Computed values

[GGA-PBEsol] Na2CuTaS4 in I-42m: volume per atom = 23.4 Å³/atom
[r2SCAN meta-GGA] Cs2Sn2Br4ClI in Amm2, No. 38: volume per atom = 40.2 Å³/atom
[PET-OMAD-S (machine-learned potential)] La3AlO in Pm-3m, No. 221: volume per atom = 25.1 Å³/atom
[r2SCAN meta-GGA] Pt2AuLi3 in P4/mmm, No. 123, at 3 GPa: volume per atom = 13.5 Å³/atom
[MS-PBEl] MnGa in Pm-3m, No. 221: volume per atom = 14.1 Å³/atom
[r2SCAN+SOC] BaZr2As2 in I4/mmm, No. 139: volume per atom = 26.8 Å³/atom
[r2SCAN meta-GGA] Li2GeSe2Te in Imm2, No. 44, +3% biaxial strain in the (001) plane: volume per atom = 26.5 Å³/atom
[r2SCAN meta-GGA] Sc2MnAgC in P4/mmm, No. 123, +0.5% uniaxial strain along [001]: volume per atom = 16.3 Å³/atom
[GGA-PBEsol] Nb3W5 in P4/mmm, No. 123: volume per atom = 16.3 Å³/atom
[DFT-LDA] TaIr in I41/amd: volume per atom = 15.4 Å³/atom [experiment: TaIr (Pmma): volume = 15.47 Å³/atom (diffraction)]
[r2SCAN meta-GGA] FrRb2TaO4 in I-42m: volume per atom = 23.9 Å³/atom
[rev-vdW-DF2] BaPbI in R-3m, No. 166: volume per atom = 45.4 Å³/atom
[r2SCAN meta-GGA] ZnY2F8 in C2/m, No. 12: volume per atom = 13.1 Å³/atom
[AM05] wolframite-type zinc tungstate, -1% uniaxial strain along [010]: volume per atom = 11.0 Å³/atom [experiment: unstrained ZnWO4 (P2/c): volume = 11.03 Å³/atom (diffraction)]
[PET-OMat-S (machine-learned potential)] Au2In3Sb in P-4m2, No. 115: volume per atom = 25.3 Å³/atom
[HSE06 hybrid DFT] Cs2VI3F in Immm, No. 71: volume per atom = 37.6 Å³/atom